Within PET-OMat-S (machine-learned potential), a 2D sheet of NbTeSe is found to have an average in-plane Young's modulus of the sheet of 39.79 N/m.
In experiments on HgSe (F-43m), the electron mass is 0.03 m_e (density-of-states). cinnabar-type HgSe was studied in DFT-LDA, where its effective mass of electrons equals 1.48 m₀.
Within rVV10, Pb2Ge2Se3Te3 (space group Cm) (-1.5% biaxial strain in the (001) plane) is found to have a maximum first-shell Te–neighbour separation r_max of 3.731 Å and a relative change in the (001) interplanar spacing of 2.300 %.
Within DFT (PBEsol), orthorhombic Sc2ZrAs2S2 (space group Pmmm, no. 47) (+1.5% equibiaxial strain in (010)) is found to have a length of lattice vector a of 5.242 Å, a cell parameter along the b axis of 5.252 Å, a unit-cell parameter c of 5.381 Å, a density ρ of 4.428 g/cm³, a mean NN distance of 2.622 Å and a distance from arsenic to the closest atom in its first coordination shell of 2.621 Å.
tetragonal MoZr2SiO8 (space group P-42m, no. 111) (at 7.5 gigapascals) was studied in DFT (PBE), where its cell volume per atom equals 10.3 Å³ per atom.
Within DFT-LDA, orthorhombic YSc2In2N5 (space group Imm2, no. 44) (+2% equibiaxial strain in (001)) is found to have an effective mass of electrons of 0.27 m₀.
Ag2Cu3NiSn2 (space group Amm2) (+1% biaxial strain in the (001) plane) was studied in DFT (PBEsol), where its length of lattice vector a equals 4.413 Å, its cell parameter along the b axis equals 5.566 Å, its unit-cell parameter c equals 9.914 Å, its density ρ equals 9.581 g/cm³, its mean NN distance equals 2.670 Å and its distance from nickel to the closest atom in its first coordination shell equals 2.661 Å.
Experiment gives Mn2SiO4 (Pnma) a volume of 11.61 Å³/atom (diffraction). Within PET-OMat-S (machine-learned potential), tetragonal Mn2SiO4 (space group I-42m, no. 121) (remark: not the ground state) is found to have a cell volume per atom of 14.3 Å³ per atom.
When unstrained AlAs (zinc blende, F-43m) is measured, the highest zone-centre phonon is 363 cm⁻¹ (Raman). Within DFT (PBE), B3 AlAs (+1.5% uniaxial deformation along [001]) (remark: without LO-TO splitting) is found to have a highest phonon wavenumber at q = 0 (without LO–TO splitting) of 345 cm^-1.
As measured, Sb2Te3 (R-3m) has a volume of 31.97 Å³/atom (302 K, diffraction). Within PBE+D3, rhombohedral Sb2Te3 (space group R-3m, no. 166) is found to have a cell volume per atom of 32.8 Å³ per atom.
Within DFT (PBE), monoclinic Cd3HgTe4 (space group Pm, no. 6) (-1.5% uniaxial deformation along [010]) is found to have a maximum first-shell Cd–neighbour separation r_max of 2.862 Å and a mean transverse strain ε_trans of 0.480 %.
trigonal CdZn2Se3 (space group P3m1, no. 156) (+1% uniaxial deformation along [11-20]) was studied in PBE0@PBE, where its computed E_gap equals 2.39 eV.
Within DFT (PBE), tetragonal Ba2HgFeS4 (space group P4/mmm, no. 123) (-1% equibiaxial strain in (110)) is found to have a computed E_gap of 0.00 eV.
tetragonal In2NiF4 (space group I4/mmm, no. 139) was studied in hybrid DFT (HSE06) (remark: not the ground state), where its computed E_gap equals 3.26 eV.
rhombohedral MgPtO2 (space group R-3m, no. 166) was studied in PET-OMat-S (machine-learned potential), where its cell volume per atom equals 11.2 Å³ per atom.
Within DFT (PBE), tetragonal Bi2CrIrO6 (space group P4mm, no. 99) (remark: doubtful) is found to have an electronic density of states near the Fermi level (within about 0.2 eV) of 0.141 states/eV per atom and a spin polarization near the Fermi level of 68.21 %.